{"formula": "Mg3CrO6", "sg": "R3", "case": "on the lattice of Mg3MoO6", "xc": "DFT (PBEsol)", "isotropic shear modulus μ (Hill approximation) [GPa]": 36.15, "aggregate Young's modulus Y (VRH) [GPa]": 92.59, "C11 [GPa]": 177.1, "C12 [GPa]": 57.05, "C13 [GPa]": 10.67}
{"formula": "BaCuZn2", "sg": "Cmcm, No. 63", "case": "under uniaxial strain of -0.75% in the [100] direction", "xc": "DFT (r2SCAN)", "longest Zn–neighbour distance in the first coordination sphere [angstrom]": 2.778, "mean transverse normal strain [%]": 0.236}
{"formula": "CdMgS6Zn4", "sg": "P3m1, No. 156", "xc": "PET-OMAD-S (machine-learned potential)", "K0 [GPa]": 69}
{"formula": "NiCu2Sn4", "sg": "R-3m", "case": "-4.5% biaxial strain in the (0001) plane", "xc": "MS0", "density of states within about 0.2 eV of the Fermi energy [states/eV per atom]": 0.393}
{"formula": "La2MnIr4As3", "sg": "P-4m2", "xc": "PBEsol+SOC", "remark": "not the ground state", "density of states within about 0.2 eV of the Fermi energy [states/eV per atom]": 0.559, "largest local magnetic moment (spin contribution) [Bohr magnetons]": 2.256, "largest orbital moment magnitude on any atom [Bohr magnetons]": 0.058}
{"formula": "ordered Ti0.25Zr0.75S0.25Se1.75", "sg": "P3m1, No. 156", "xc": "rVV10", "cell volume per atom [A^3/atom]": 25}
{"formula": "Rb2CaMgSb2", "sg": "P-4m2", "case": "+1% uniaxial strain along [001]", "xc": "hybrid DFT (HSE06)", "mean transverse normal strain [%]": -0.242}
{"formula": "CrMoN4V2", "sg": "P-6m2, No. 187", "xc": "DFT (r2SCAN)", "density of states within about 0.2 eV of the Fermi energy [states/eV per atom]": 0.478}
{"formula": "RbBrF2", "sg": "R-3m", "xc": "DFT (r2SCAN)", "cell volume per atom [A^3/atom]": 27}
{"formula": "ZrTi3Co2Ni2Ge4", "sg": "Pm", "case": "at 1.5 GPa", "xc": "r2SCAN+rVV10", "cell volume per atom [A^3/atom]": 14}
{"formula": "Sc4SnTe4", "sg": "C2/m, No. 12", "xc": "PET-OMAD-S (machine-learned potential)", "remark": "without LO-TO splitting", "top zone-centre optical mode [cm-1]": 237}
{"formula": "rock salt HfN", "case": "+2.4% [111] uniaxial strain, lateral dimensions fixed", "xc": "TASK", "calculated band-gap energy [eV]": 0.0, "observed": "unstrained HfN (Fm-3m): band gap 0 eV (a metal, no gap)"}
{"formula": "modified-fluorite O2Ru", "xc": "DFT (r2SCAN)", "cell length a [angstrom]": 4.844, "crystal density [g/cm³]": 7.777, "mean nearest-neighbour (NN) spacing [angstrom]": 1.983, "observed": "a = 4.859 Å (time-of-flight neutron powder diffraction); O2Ru (rutile, P42/mnm): density 6.97 g/cm³"}
{"formula": "Y3CuSe6", "sg": "P-1", "case": "+3% uniaxial strain along [001]", "xc": "r2SCAN+SOC", "density of states within about 0.2 eV of the Fermi energy [states/eV per atom]": 0.267, "strain-induced change in total energy [meV per atom]": 3.865, "uniaxial stress σ (positive in tension) [GPa]": 1.409}
{"formula": "SZn", "sg": "P3m1, No. 156", "xc": "DFT (r2SCAN)", "E_f [eV atom⁻¹]": -1.0, "observed": "SZn (phase not stated): formation enthalpy -205.6 kJ/mol (298 K)"}
{"formula": "F6LiTiTl", "sg": "P312, No. 149", "case": "+3% (0001) biaxial strain", "xc": "hybrid DFT (HSE06)", "calculated band-gap energy [eV]": 5.1}
{"formula": "wurtzstannite Cu2S4SnZn", "case": "(010)-plane biaxial strain: +2.4%, cell clamped out of plane", "xc": "hybrid DFT (HSE06)", "calculated lowest direct band-gap energy E_dir [eV]": 1.280, "strain-induced change in total energy [meV per atom]": 10.91, "direction-averaged in-plane stress σip (positive for tension) [GPa]": 3.513}
{"formula": "Ni4TaTe6Zr", "sg": "Pm, No. 6", "xc": "r2SCAN+rVV10", "cell volume per atom [A^3/atom]": 23}
{"formula": "AgLaSrZn", "sg": "Cm, No. 8", "xc": "hybrid DFT (HSE06)", "remark": "doubtful: it includes the strain energy of another functional's geometry", "E − E(Amm2 ordering) [meV per atom]": 1.414}
{"formula": "MnCo2Ni", "sg": "P4/mmm", "xc": "PBEsol+SOC", "net magnetization [μB/atom]": 0.9}
{"formula": "Mg3Se5TeZn3", "sg": "P3m1, No. 156", "xc": "DFT (LDA)", "calculated lowest direct band-gap energy E_dir [eV]": 0.704}
{"formula": "Ge2Mg4NiPd", "sg": "P-6m2, No. 187", "case": "in the unit cell of Mg4PtPdGe2", "xc": "DFT (r2SCAN)", "mean nearest-neighbour (NN) spacing [angstrom]": 2.658, "average Ni-site bond length (11 nearest neighbors) [angstrom]": 2.772}
{"formula": "bismuthinite (Bi2S3)", "sg": "Pnma", "case": "-3% uniaxial strain along [001]", "xc": "rev-vdW-DF2", "me* [m_e]": 0.55, "observed": "Bi2S3 (Pnma): electron mass 0.76 m_e (polycrystal, 3.4e+19 carriers per cm³, 295 K)"}
{"formula": "HfS8VZr2", "sg": "C222, No. 21", "xc": "hybrid DFT (HSE06)", "net magnetization [μB/atom]": 0.1}
{"formula": "Na3Te4V", "sg": "R3m, No. 160", "xc": "DFT (r2SCAN)", "me* [m_e]": 0.45}
{"formula": "As2CrCsS7", "sg": "C2, No. 5", "xc": "HISS", "remark": "not the ground state", "calculated band-gap energy [eV]": 3.1}
{"formula": "Y3GeN", "sg": "Pm-3m", "xc": "PBEsol+SOC", "density of states within about 0.2 eV of the Fermi energy [states/eV per atom]": 0.554}
{"formula": "TlY3", "sg": "Pm-3m, No. 221", "case": "+1.5% (111) biaxial strain", "xc": "DFT (r2SCAN)", "density of states within about 0.2 eV of the Fermi energy [states/eV per atom]": 1.530, "average band velocity magnitude at EF [10⁵ m/s]": 2.207, "strain-induced change in total energy [meV per atom]": 3.923, "direction-averaged in-plane stress σip (positive for tension) [GPa]": 1.339}
{"formula": "MnPd6Zn", "sg": "P4/mmm, No. 123", "xc": "MACE-MPA-0 (machine-learned potential)", "wavenumber of the lowest-lying optical phonon at the Brillouin zone centre (negative if imaginary) [cm-1]": 86.53}
{"formula": "Mg3Rh2", "sg": "P-3m1, No. 164", "xc": "DFT (PBEsol)", "calculated band-gap energy [eV]": 0.0}
{"formula": "OsPt3Si4Y2", "sg": "P-4m2, No. 115", "case": "-1.2% (001) biaxial strain", "xc": "hybrid DFT (HSE06)", "calculated band-gap energy [eV]": 0.0}
{"formula": "CrS2", "sg": "P-3m1", "xc": "DFT (LDA)", "density of states within about 0.4 eV of the Fermi energy [states/eV per atom]": 0.673, "spin polarization ratio near the Fermi energy [%]": 76.36, "largest local magnetic moment (spin contribution) [Bohr magnetons]": 2.339}